Within GGA-PBEsol, α-bismuth ferrite is found to have a mean atomic volume of 12.1 Å³ per atom. Experiment gives it a volume of 12.40 Å³/atom (10 K, diffraction).
Within r²SCANh, lanthanum hexaboride (LaB6) (Pm-3m, No. 221) is found to have a mean atomic volume of 10.2 Å³ per atom. In experiments on LaB6 (Pm-3m), the volume is 10.26 Å³/atom (diffraction).
Within PBE0, Zn2Te3O8 (C2/c, No. 15) is found to have a formation enthalpy of -1.18 eV/atom. Experiment gives Zn2Te3O8 (C2/c) a formation enthalpy of -1722 kJ/mol (powder, 298.15 K, acid-solution calorimetry in 5 N HCl).
dicalcium cuprate (Ca2CuO3) (Immm, No. 71) was studied in vdW-DF-cx, where its calculated lowest direct bandgap equals 0.36 eV.
Within HSEsol, rock salt uranium monoxide is found to have a m_spin(U) of 1.76 Bohr magnetons.
Within RPBE, Cs5P5Se12 (P-4, No. 81) is found to have a calculated bandgap of 1.66 eV. In the lab, Cs5P5Se12 (P-4) shows an optical gap of 2.17 eV (approximate, absorption edge).
Within r²SCAN+D4, perovskite potassium zinc fluoride is found to have a mean atomic volume of 13.2 Å³ per atom. Experimentally, it has a volume of 13.29 Å³/atom (diffraction).
NaYbP2S6 (P-1, No. 2) was studied in GGA-PBE, where its mean atomic volume equals 23.5 Å³ per atom.
δ-Er2S3 (P21/m) was studied in B3LYP (remark: 4f levels left out), where its calculated lowest direct bandgap equals 2.89 eV. In the lab, Er2S3 (P21/m) shows a band gap of 2.58 eV (monoclinic, single crystal).
iridium triantimonide (IrSb3) (Im-3, No. 204) was studied in r²SCAN+rVV10, where its mean atomic volume equals 25.1 Å³ per atom. Measurements on it find a volume of 24.76 Å³/atom (diffraction).
In4Te3 (Pnnm) (on the r2SCAN+rVV10 structure) was studied in G0W0@r²SCAN, where its calculated lowest direct bandgap equals 0.57 eV. Experiment gives it a band gap of 0.48 eV.
ulexite (NaCaB5O6(OH)6·5H2O) was studied in r²SCANh, where its mean atomic volume equals 8.3 Å³ per atom. Experimentally, NaCaB5O6(OH)6·5H2O (P-1) has a volume of 8.61 Å³/atom (diffraction).
Within r²SCAN0, HoAu3 (Pmmn) is found to have a formation enthalpy of -0.77 eV/atom.
Within r²SCAN, A15 V3Sn is found to have a m_spin(V) of 1.53 Bohr magnetons.
HgCr2Se4 (Fd-3m) was studied in r²SCAN, where its unit-cell edge length a equals 10.828 Å. In experiments on it, a = 10.743 Å (spinel).
Within r²SCAN+D4, infinite-layer LaNiO2 is found to have a m_spin(Ni) of 0.96 Bohr magnetons.
Within HSE06+D3, YbAgGe (P-62m) is found to have a mean atomic volume of 20.1 Å³ per atom. Measurements on it find a volume of 19.81 Å³/atom (diffraction).
Within MS2, B1 ytterbium telluride is found to have a bulk modulus of 44 GPa. When YbTe (Fm-3m) is measured, the bulk modulus is 46 GPa.
Within revPBE+D3, Nb4AlC3 (P63/mmc, No. 194) is found to have a formation enthalpy of -0.61 eV/atom.
magnesium bromide (MgBr2) (P-3m1, No. 164) was studied in HSEsol, where its unit-cell edge length a equals 3.820 Å and its c-axis lattice parameter equals 6.596 Å. In the lab, it shows a = 3.822, c = 6.269 Å (hexagonal).
Au (Fm-3m) was studied in LDA, where its isotropic modulus of rigidity equals 24.9 GPa, its E_iso equals 71.6 GPa, its polycrystalline Poisson's ratio ν equals 0.439, its C11 equals 214 GPa, its C12 equals 186 GPa and its C13 equals 186 GPa. Experiment gives it a shear modulus of 28.5 GPa (polycrystal, hard drawn), a Young's modulus of 79 GPa (annealed), a Poisson's ratio of 0.42 (hard drawn), a C11 of 187 GPa (fcc, single crystal) and a C12 of 161 GPa (single crystal, 298 K).
Cr7C3 (Pnma) was studied in vdW-DF-cx, where its net magnetic moment μ equals 0.00 μB/atom.
titanite (calcium titanium silicate) (C2/c, No. 15) was studied in r²SCAN+D3, where its unit-cell edge length a equals 6.538 Å, its lattice parameter b equals 8.678 Å, its c-axis lattice parameter equals 7.006 Å and its crystallographic angle β equals 113.67 °.
wolframite-type manganese molybdate (P2/c, No. 13) was studied in r²SCAN, where its m_spin(Mn) equals 3.96 Bohr magnetons.